1. monoclinic Ge7Si5 (space group Cm), -3.6% equibiaxial strain in (001): PET-OMat-S (machine-learned potential) strain energy per atom 27.65 meV/atom, ⟨σ_∥⟩ (tension positive) -5.737 GPa
2. orthorhombic PdCuSn2 (space group Pnnm): DFT-PBEsol N(E) within ~0.2 eV of E_F 0.352 states/eV per atom
3. tetragonal ordered Ga0.5Al0.5Bi (space group P-4m2), +4.5% [100]/[001] shear strain: DFT-PBE strain energy per atom 5.023 meV/atom, stress in shear 1.134 GPa
4. AlB7N8 (space group Cm), at 1 GPa: HSE06@PBE calculated electronic band gap 3.25 eV
5. tetragonal MgNiTe2 (space group P-4m2): DFT-PBEsol mean atomic volume 27.4 Å³/atom
6. rhombohedral Al4C3 (space group R-3m), +3% equibiaxial strain in (0001): PET-MAD-S 1.6+D3(BJ) (machine-learned potential) (remark: without LO-TO splitting) maximum zone-center phonon frequency (no LO-TO splitting) 885 cm^-1; vs experiment: Al4C3 (R-3m): highest zone-centre phonon = 864 cm⁻¹ (the highest of six Raman-active modes, at room temperature, by Raman spectroscopy, on a powder)
7. orthorhombic Si2GeO6 (space group C222), +3% equibiaxial strain in (001): rigid-ion Morse (force field) strain energy per atom 10.59 meV/atom, ⟨σ_∥⟩ (tension positive) 3.766 GPa
8. 2H-MoTe2 (space group P6_3/mmc), +1% axial strain in the [11-20] direction: HSE06@PBE calculated direct gap E_g,dir 1.370 eV; vs experiment: MoTe2 (P63/mmc): smallest direct gap = 1.06 eV (roughly, as the A exciton's energy, at an unstated temperature, by spectroscopic ellipsometry, on exfoliated multilayer flakes)
9. rock-salt GaAs (space group Fm-3m): PBE+D3 B_0 74 GPa; vs experiment: GaAs (zincblende, F-43m): bulk modulus = 75.4 GPa
10. monoclinic Ir2Co3Ni (space group C2/m): SevenNet-0 (machine-learned potential) B_0 234 GPa
11. orthorhombic CdZnSnO4 (space group Imma): DFT-PBEsol mean atomic volume 12.8 Å³/atom
12. CaYSbS (space group P4/mmm): DFT (r2SCAN) calculated electronic band gap 0.00 eV